[r2SCANh] LuHfNbO6 (space group C2/c): calculated direct gap Eg^dir = 5.12 eV, volumetric mass density = 8.67 g/cm³, formation energy ΔEcp relative to the most competing phases = 24 meV per atom
[r2SCAN+U] NiCrF4 (space group Cmmm): net magnetization = 0.3 Bohr magnetons per atom
[r²SCAN] CaIrO4 (space group P2_1/c): volumetric mass density = 6.50 g/cm³, formation energy ΔEcp relative to the most competing phases = 60 meV per atom, cohesive energy (E_coh) = 5.02 eV per atom
[r²SCAN] CeTi7Fe8 (space group Pm-3m): maximum local magnetic moment = 1.97 μB, μ0M = 0.28 T, Fermi-level spin polarization magnitude = 34 %
[r²SCAN] NaNi3GaO5 (space group P2_1/m): maximum local magnetic moment = 1.60 μB, μ0M = 0.00 T, lowest energy among non-FM spin configurations, referenced to FM = -107 meV per magnetic atom
[r²SCAN] La2Rh3B2 (space group Cmcm), spin polarization neglected: calculated band gap = 0.0 eV
[PBE] Fe3Rh (space group Pm-3n): E_f = 0.0 eV per atom
[r²SCAN] Mn2Be4As2Te3 (space group I-4m2): volume = 20 A^3/atom
[PBEsol] Cs2VF4 (space group I4/mmm): E_f = -2.6 eV per atom
[r²SCAN] MgBeSiC2 (space group P3m1): E_f = -0.1 eV per atom
[r²SCAN] Ti2MoB6 (space group R-3m): E_f = -0.9 eV per atom
[r²SCAN] ScNi2B2 (space group C2/c): G = 66 GPa, Young's modulus = 177 GPa
[an independent-particle absorption spectrum (r2SCAN, shifted to HSE06's gap)] LaBO3 (lanthanum borate) (space group Pnma), gap: HSE06, wavelength: 589, thickness: 500: calculated blueshift of the optical absorption onset from the electronic band gap = 0.11 eV, spread in the absorption edge across light polarizations = 0.18 eV, abs. coeff. (589 nm) = 0.00 per μm, theoretical maximum solar cell efficiency for a film 500 nm thick = 0.0 %, refractive index at a wavelength of 589 nm = 1.85, Δn at 589 nm = 0.074 [experiment: refractive index = 1.882 (at 589 nm, greatest principal value)]
[HSE06] CsYW2O8 (space group P-3m1): volume = 22 A^3/atom
[r2SCAN+rVV10] CsNa2CuO2 (space group I4/mmm): E_f = -1.2 eV per atom
[DD-RSH-CAM] Li2BeP4O12 (space group P-42_1c): calculated band gap = 11.1 eV
[PBE] Ir3Al3Ge4 (space group Im-3m): volumetric mass density = 9.34 g/cm³, formation energy ΔEcp relative to the most competing phases = 73 meV per atom, cohesive energy (E_coh) = 5.21 eV per atom, electronic density of states at the Fermi level N(EF) = 0.27 per eV per atom
[r²SCAN] FeNi3 (space group I4/mmm): maximum local magnetic moment = 3.11 μB, μ0M = 1.37 T, Fermi-level spin polarization magnitude = 72 %, lowest energy among non-FM spin configurations, referenced to FM = 86 meV per magnetic atom [experiment: FeNi3 (Pm-3m): saturation magnetisation = 1.21 T (aged for maximum atomic ordering, approximate value); FeNi3 (phase not stated): ordered moment = 2.97 μB (for Fe, ordered alloy, order about 0.9 assumed, neutron diffraction)]
[r²SCAN] CaFeOSe (space group Pnma): maximum local magnetic moment = 3.03 μB, μ0M = 0.00 T, lowest energy among non-FM spin configurations, referenced to FM = -123 meV per magnetic atom [experiment: CaFeOSe (Cmc21): ordered moment = 3.52 μB (for Fe, 5 K, powder neutron diffraction)]
[PBE] LaNiZn (space group P-62m): volumetric mass density = 7.23 g/cm³, formation energy ΔEcp relative to the most competing phases = -6 meV per atom, cohesive energy (E_coh) = 3.75 eV per atom, electronic density of states at the Fermi level N(EF) = 0.76 per eV per atom
[r²SCAN] AgMoO2F4 (space group P-1): calculated band gap = 0.8 eV
[r2SCAN+U] Ac2NiFeO6 (space group I4/m): E_f = -2.7 eV per atom
[r²SCAN] Sc3MgCo2 (space group P4/mmm): E_AFM − EFM at the same geometry = 15.0 meV per magnetic atom, Δ(E_AFM − EFM) per +1% volumetric strain = 1.48 meV per magnetic atom, ratio of local moment magnitudes in the ferromagnetic state to those in the antiferromagnetic state = 1.04, relative volume excess of the ferromagnetic state over the antiparallel spin state = 0.60 %
[HSE06] Rb2MgSiS4 (space group I-42d): calculated direct gap Eg^dir = 3.77 eV